C10H8Cl3NOS [P-1] | r2SCAN+rVV10 | average volume per atom 12 Å³/atom [lab value: volume 12.88 Å³/atom (298 K, diffraction)]
MoNiPd₄ intermetallic [P2/m, #10] | r²SCAN | average volume per atom 14 Å³/atom
lanthanum nickel germanide LaNi₃Ge₂ [P6₃/mmc, #194] | r²SCAN | average volume per atom 16 Å³/atom
PS₂Se₃Sn₆ [C2/m, #12] | r2SCAN+rVV10 | average volume per atom 25 Å³/atom
Y₃AuZn₈ intermetallic [R3m, #160] | r²SCAN | average volume per atom 18 Å³/atom
Mg₂Pd₃Sn₃ intermetallic [P6₃/mcm, #193] | r²SCAN | average volume per atom 20 Å³/atom
Co₃Ir intermetallic [P6̄m2, #187] | r²SCAN | average volume per atom 12 Å³/atom
Sr2PdPtZn [Imm2] | r²SCAN | average volume per atom 24 Å³/atom
Ba4BiI5 [Immm] | r2SCAN+rVV10 | average volume per atom 48 Å³/atom
barium gold antimonide Ba₈AuSb₅ [I4̄, #82] | r2SCAN+rVV10 | average volume per atom 40 Å³/atom
Pt2AgGa [P4/mmm] | r²SCAN | average volume per atom 15 Å³/atom
NbMn3Ga2C2 [P3m1] | r²SCAN | average volume per atom 12 Å³/atom
thallium lanthanum chromium oxide TlLaCr₂O₈ [P4/nnc, #126] | r²SCAN | average volume per atom 15 Å³/atom
cesium uranium tin telluride Cs₂U₂SnTe₆ [C2/m, #12] | r2SCAN+rVV10 | average volume per atom 43 Å³/atom
strontium rhodium platinum silicide SrRhPtSi₂ [I4̄m2, #119] | r²SCAN | average volume per atom 18 Å³/atom
ZnC₆H₂O₄N₂·2H₂O [P1̄, #2] | r2SCAN+rVV10 | average volume per atom 9 Å³/atom [lab value: volume 9.71 Å³/atom (293 K, diffraction)]
rhodium manganese silicide Rh₂MnSi [P4/mmm, #123] | r²SCAN | average volume per atom 13 Å³/atom
Ti₂CrAl intermetallic [P4/mmm, #123] | r²SCAN | average volume per atom 15 Å³/atom
calcium palladium gold antimonide Ca₂Pd₃AuSb₄ [P4̄m2, #115] | r²SCAN | average volume per atom 23 Å³/atom
magnesium aluminum fluoride MgAlF₆ [Fm3̄m, #225] | r²SCAN | average volume per atom 13 Å³/atom
barium platinum arsenide BaPt₂As₂ [C2/m, #12] | r²SCAN | average volume per atom 23 Å³/atom
indium titanium telluride InTiTe₂ [P3̄m1, #164] | r2SCAN+rVV10 | average volume per atom 28 Å³/atom
Rb2NiPd3F12 [C2] | r2SCAN+U | average volume per atom 16 Å³/atom
titanium rhodium germanide Ti₂Rh₃Ge [Cmmm, #65] | r²SCAN | average volume per atom 14 Å³/atom
manganese ruthenium telluride Mn₂RuTe₆ [P3̄1m, #162] | r2SCAN+rVV10 | average volume per atom 26 Å³/atom
Br₅ISe [P1̄, #2] | r2SCAN+rVV10 | average volume per atom 35 Å³/atom
Ca₃Mg₄Pd₄ intermetallic [Immm, #71] | r²SCAN | average volume per atom 22 Å³/atom
FO₄PaV [C2/m, #12] | r²SCAN | average volume per atom 15 Å³/atom
NiRh₃Zn₆ intermetallic [P2₁/m, #11] | r²SCAN | average volume per atom 13 Å³/atom
Ge₃Sc₈SiTe₄ [R3̄m, #166] | r²SCAN | average volume per atom 23 Å³/atom
lithium thallium tantalum sulfide Li₂TlTaS₄ [I4̄2m, #121] | r²SCAN | average volume per atom 24 Å³/atom
thallium chromium plutonium sulfide Tl₄CrPu₃S₈ [R3̄m, #166] | r2SCAN+rVV10 | average volume per atom 25 Å³/atom